{"compound": "TaNb2", "space_group": "Fmmm", "system": "-1.6% biaxial strain in the (001) plane", "method": "PET-MAD-S 1.6 (machine-learned potential)", "average volume per atom [Å3/atom]": 18}
{"compound": "trigonal SnSi₅", "space_group": "P3m1, No. 156", "system": "-1.2% equibiaxial strain in (0001)", "method": "TPSS", "average volume per atom [Å3/atom]": 22}
{"compound": "CoGe", "space_group": "Pm-3m", "method": "rev-vdW-DF2", "average volume per atom [Å3/atom]": 12}
{"compound": "2H-CuAlO₂", "method": "PBEsol", "average volume per atom [Å3/atom]": 10, "experiment": "volume 9.99 Å³/atom (diffraction)"}
{"compound": "CsCl-type ScPt", "method": "RPBE", "average volume per atom [Å3/atom]": 18, "experiment": "volume 17.45 Å³/atom (diffraction)"}
{"compound": "CdIn2SnSb4", "space_group": "Cm", "system": "+1.5% biaxial strain in the (001) plane", "method": "PBEsol", "average volume per atom [Å3/atom]": 35}
{"compound": "trigonal ordered MoSe₁.₂₅Te₀.₇₅", "space_group": "P3m1, No. 156", "method": "PBE+D3(BJ)", "average volume per atom [Å3/atom]": 21}
{"compound": "trigonal ZrSSe", "space_group": "P3m1, No. 156", "system": "-2.4% strain applied along the [112̄0] axis", "method": "PBE+D3(BJ)", "average volume per atom [Å3/atom]": 23}